First-principles data

| compound | space group | functional | result | experimental value |
|---|---|---|---|---|
| MoPd₁₂ | Im3̄ | MEAM (force field) | shear modulus (Hill average) 45.51 GPa; Young's modulus (Hill average) 125.8 GPa; elastic constant C11 262.8 GPa; elastic constant C12 136.0 GPa; elastic constant C44 36.36 GPa; Poisson's ratio (Hill average) 0.382 | - |
| HfMoN | P4/nmm | MACE-MPA-0 (machine-learned potential) | shear modulus (Hill average) 129.2 GPa; Young's modulus (Hill average) 339.0 GPa; elastic constant C11 476.8 GPa; elastic constant C12 192.7 GPa; elastic constant C13 209.0 GPa; elastic constant C33 530.2 GPa | - |
| Pb7S6Te | R-3m | DFT (LDA) | shear modulus (Hill average) 36.18 GPa; Young's modulus (Hill average) 90.98 GPa; elastic constant C11 108.7 GPa; elastic constant C12 31.94 GPa | - |
| ordered Mg₂AgIn₀.₅Ga₀.₅S₄ | Amm2 | PET-OMat-S (machine-learned potential) | shear modulus (Hill average) 18.42 GPa; Young's modulus (Hill average) 49.63 GPa; highest zone-centre vibration of the computed cell 347.7 cm⁻¹; energy of mixing from Mg2AgInS4 and Mg2AgGaS4 in the I-42m structure 3.306 meV/atom; Poisson's ratio (Hill average) 0.347; longitudinal speed of sound in a polycrystal 4.846 km/s | - |
| TaWMo₂Ge₄Si₄ | Imm2 | PET-OMAD-S (machine-learned potential) | shear modulus (Hill average) 136.6 GPa; Young's modulus (Hill average) 328.0 GPa; highest zone-centre vibration of the computed cell 356.7 cm⁻¹; energy of mixing from WMoGe2Si2 and TaMoGe2Si2 in the Amm2 structure -1.202 meV/atom; Poisson's ratio (Hill average) 0.201; longitudinal speed of sound in a polycrystal 6.278 km/s | - |
| Mo₂AsP₂ | Cm | PET-MAD-S 1.6 (machine-learned potential) | shear modulus (Hill average) 114.7 GPa; Young's modulus (Hill average) 277.4 GPa; highest zone-centre vibration of the computed cell 491.6 cm⁻¹; energy of mixing from Mo2P3 and Mo2As3 in the P-6m2 structure 31.72 meV/atom; Poisson's ratio (Hill average) 0.209; longitudinal speed of sound in a polycrystal 6.798 km/s | - |
| ordered Hg₀.₅Zn₀.₅Se | Cm | PET-MAD-S 1.6 (machine-learned potential) | shear modulus (Hill average) 20.57 GPa; Young's modulus (Hill average) 54.66 GPa; Poisson's ratio (Hill average) 0.329; longitudinal speed of sound in a polycrystal 3.449 km/s; transverse speed of sound in a polycrystal 1.742 km/s; elastic Debye temperature 196.4 K | - |
| NbMoAl2 | P4mm | SevenNet-l3i5 (machine-learned potential) | shear modulus (Hill average) 53.65 GPa; Young's modulus (Hill average) 144.8 GPa; energy of mixing from MoAl and NbAl in the P4/nmm structure -45.46 meV/atom; Poisson's ratio (Hill average) 0.350; longitudinal speed of sound in a polycrystal 6.089 km/s; transverse speed of sound in a polycrystal 2.925 km/s | - |
| CaCu₂Zn₂ | I4/mmm | SevenNet-0 (machine-learned potential) | shear modulus (Hill average) 14.60 GPa; Young's modulus (Hill average) 40.53 GPa; elastic constant C11 79.18 GPa; elastic constant C12 40.96 GPa; elastic constant C13 56.43 GPa; elastic constant C33 86.40 GPa | - |
| Sc10Ga3As3 | P-62m | DFT-HSE06 | shear modulus (Hill average) 70.10 GPa; Young's modulus (Hill average) 166.1 GPa; elastic constant C11 202.5 GPa; elastic constant C12 53.18 GPa; elastic constant C13 34.26 GPa; elastic constant C33 152.2 GPa | - |
| 2H-SiC | P63mc | DFT-PBEsol | shear modulus (Hill average) 183.0 GPa; Young's modulus (Hill average) 431.4 GPa; elastic constant C11 502.1 GPa; elastic constant C12 112.5 GPa; elastic constant C13 59.54 GPa; elastic constant C33 544.5 GPa | SiC (phase not stated): Young's modulus = 450 GPa (ceramic, 298 K); SiC (α, P63mc): shear modulus = 200 GPa |
| ordered ZrSe₁.₇₅S₀.₂₅ | R3m | DFT-r2SCAN | shear modulus (Hill average) 25.93 GPa; Young's modulus (Hill average) 63.90 GPa; energy of mixing from ZrS2 and ZrSe2 in the Fd-3m structure 0.583 meV/atom; Poisson's ratio (Hill average) 0.232; longitudinal speed of sound in a polycrystal 3.857 km/s; transverse speed of sound in a polycrystal 2.278 km/s | - |
| MgAl2O4 spinel | Fd-3m | DFT-HSE06 | shear modulus (Hill average) 107.1 GPa; Young's modulus (Hill average) 273.4 GPa; elastic constant C11 286.5 GPa; elastic constant C12 162.0 GPa; elastic constant C44 154.0 GPa; Poisson's ratio (Hill average) 0.276 | shear modulus = 108.5 GPa (spinel, 298 K, isotropic average), Young's modulus = 260 GPa (ceramic), C11 = 292.2 GPa (spinel, single crystal), C12 = 154 GPa (spinel, 298 K), C44 = 154 GPa (spinel, 298 K), Poisson's ratio = 0.26 (spinel, polycrystal) |
| InSn₂Te₄ | I4̄2d | PET-OMat-S (machine-learned potential) | shear modulus (Hill average) 11.19 GPa; Young's modulus (Hill average) 29.00 GPa; elastic constant C11 49.84 GPa; elastic constant C12 8.95 GPa; elastic constant C13 17.51 GPa; elastic constant C33 28.81 GPa | - |
| In₄AsP₃S₄ | Cm | MACE-MPA-0 (machine-learned potential) | shear modulus (Hill average) 22.60 GPa; Young's modulus (Hill average) 58.57 GPa; highest zone-centre vibration of the computed cell 314.6 cm⁻¹; Poisson's ratio (Hill average) 0.296; longitudinal speed of sound in a polycrystal 4.032 km/s; transverse speed of sound in a polycrystal 2.171 km/s | - |
| CaNbB4 | P6/mmm | SevenNet-l3i5 (machine-learned potential) | shear modulus (Hill average) 129.0 GPa; Young's modulus (Hill average) 319.7 GPa; elastic constant C11 402.1 GPa; elastic constant C12 115.0 GPa; elastic constant C13 124.1 GPa; elastic constant C33 315.9 GPa | - |
| Mg4La4ZnCd3In4 | P-43m | DFT-PBEsol | shear modulus (Hill average) 29.21 GPa; Young's modulus (Hill average) 74.38 GPa; highest zone-centre vibration of the computed cell 192.7 cm⁻¹; energy of mixing from MgLaZnIn and MgLaCdIn in the F-43m structure 0.004 meV/atom; Poisson's ratio (Hill average) 0.273; longitudinal speed of sound in a polycrystal 3.845 km/s | - |
| Ta₄HfV₃C₆ | P1 | SevenNet-l3i5 (machine-learned potential) | shear modulus (Hill average) 97.45 GPa; Young's modulus (Hill average) 256.5 GPa; highest zone-centre vibration of the computed cell 717.1 cm⁻¹; energy of mixing from Ta2V2C3 and Ta2Hf2C3 in the C2/m structure 40.78 meV/atom; Poisson's ratio (Hill average) 0.316; longitudinal speed of sound in a polycrystal 5.682 km/s | - |
| Ti₄NiGe₃ | I4/mcm | PET-OMat-S (machine-learned potential) | shear modulus (Hill average) 71.97 GPa; Young's modulus (Hill average) 184.1 GPa; elastic constant C11 261.6 GPa; elastic constant C12 95.18 GPa; elastic constant C13 71.44 GPa; elastic constant C33 252.8 GPa | - |
| In₂GaP₂Sb | Cm | SevenNet-l3i5 (machine-learned potential) | shear modulus (Hill average) 27.46 GPa; Young's modulus (Hill average) 70.21 GPa; Poisson's ratio (Hill average) 0.278; Vickers hardness (empirical estimate) 4.146 GPa; longitudinal speed of sound in a polycrystal 4.284 km/s; transverse speed of sound in a polycrystal 2.374 km/s | - |
| Cs2Rb2TeSe | Imma | DFT-r2SCAN | shear modulus (Hill average) 5.11 GPa; Young's modulus (Hill average) 13.53 GPa; energy of mixing from CsRbTe and CsRbSe in the P4/nmm structure 5.755 meV/atom; Poisson's ratio (Hill average) 0.325; longitudinal speed of sound in a polycrystal 2.379 km/s; transverse speed of sound in a polycrystal 1.212 km/s | - |
| Li₂CdSiTe₃Se | Cm | DFT-r2SCAN | shear modulus (Hill average) 13.62 GPa; Young's modulus (Hill average) 35.70 GPa; energy of mixing from Li2CdSiSe4 and Li2CdSiTe4 in the I-42m structure 5.924 meV/atom; Poisson's ratio (Hill average) 0.311; longitudinal speed of sound in a polycrystal 3.340 km/s; transverse speed of sound in a polycrystal 1.750 km/s | - |
| rutile TiO₂ | - | DFT-PBEsol | shear modulus (Hill average) 111.7 GPa; Young's modulus (Hill average) 287.9 GPa; elastic constant C11 277.3 GPa; elastic constant C12 196.4 GPa; elastic constant C13 161.4 GPa; elastic constant C33 497.0 GPa | shear modulus = 111.6 GPa (Hill average of measured elastic constants), Young's modulus = 283 GPa (rutile, ceramic), C11 = 273 GPa (rutile, single crystal, 293 K), C12 = 177.96 GPa (rutile, single crystal, 298 K), C13 = 149 GPa (rutile, single crystal, 293 K), C33 = 469.9 GPa (rutile, single crystal) |
| Sc₃Cd₂InO₈ | Cm | DFT-PBEsol | shear modulus (Hill average) 34.76 GPa; Young's modulus (Hill average) 96.65 GPa; Poisson's ratio (Hill average) 0.390 | - |
| Y₂InGaAl₃N₇ | Cm | PET-MAD-S 1.6 (machine-learned potential) | shear modulus (Hill average) 60.25 GPa; Young's modulus (Hill average) 160.3 GPa; highest zone-centre vibration of the computed cell 761.1 cm⁻¹; energy of mixing from In3GaAl3N7 and Y3GaAl3N7 in the Cm structure 3.633 meV/atom; Poisson's ratio (Hill average) 0.330; longitudinal speed of sound in a polycrystal 6.986 km/s | - |
| BaSr₂LaIn₄ | I4/mmm | SevenNet-0 (machine-learned potential) | shear modulus (Hill average) 8.93 GPa; Young's modulus (Hill average) 24.32 GPa; highest zone-centre vibration of the computed cell 95.39 cm⁻¹; energy of mixing from Sr3LaIn4 and Ba3LaIn4 in the P4/mmm structure 3.720 meV/atom; Poisson's ratio (Hill average) 0.361; longitudinal speed of sound in a polycrystal 2.729 km/s | - |
| VInGa₃ | R3̄m | MACE-MPA-0 (machine-learned potential) | shear modulus (Hill average) 37.09 GPa; Young's modulus (Hill average) 93.45 GPa; highest zone-centre vibration of the computed cell 277.9 cm⁻¹; energy of mixing from VGa4 and VIn4 in the Im-3m structure 9.834 meV/atom; Poisson's ratio (Hill average) 0.260; longitudinal speed of sound in a polycrystal 4.345 km/s | - |
| SrPo | Fm-3m | DFT-HSE06 | shear modulus (Hill average) 19.03 GPa; Young's modulus (Hill average) 47.29 GPa; elastic constant C11 71.47 GPa; elastic constant C12 10.19 GPa; elastic constant C44 13.69 GPa; Poisson's ratio (Hill average) 0.243 | - |
| ordered Zr₀.₅Ti₁.₅N | Amm2 | MACE-MPA-0 (machine-learned potential) | shear modulus (Hill average) 92.16 GPa; Young's modulus (Hill average) 237.8 GPa; Poisson's ratio (Hill average) 0.290; longitudinal speed of sound in a polycrystal 7.556 km/s; transverse speed of sound in a polycrystal 4.108 km/s; elastic Debye temperature 575.6 K | - |
| ZrNi₆Si₄ | P6̄m2 | PET-OMat-S (machine-learned potential) | shear modulus (Hill average) 77.88 GPa; Young's modulus (Hill average) 204.7 GPa; elastic constant C11 273.4 GPa; elastic constant C12 139.2 GPa; elastic constant C13 135.6 GPa; elastic constant C33 281.8 GPa | - |
| Te2SeO7 | Pmn21 | SevenNet-l3i5+D3(BJ) (machine-learned potential) | shear modulus (Hill average) 16.17 GPa; Young's modulus (Hill average) 40.63 GPa; Poisson's ratio (Hill average) 0.256 | - |
| Ta₆PdPt | Pm3̄ | DFT-r2SCAN | shear modulus (Hill average) 101.3 GPa; Young's modulus (Hill average) 265.2 GPa; energy of mixing from Ta3Pt and Ta3Pd in the Pm-3n structure -1.957 meV/atom; Poisson's ratio (Hill average) 0.308; longitudinal speed of sound in a polycrystal 4.685 km/s; transverse speed of sound in a polycrystal 2.465 km/s | - |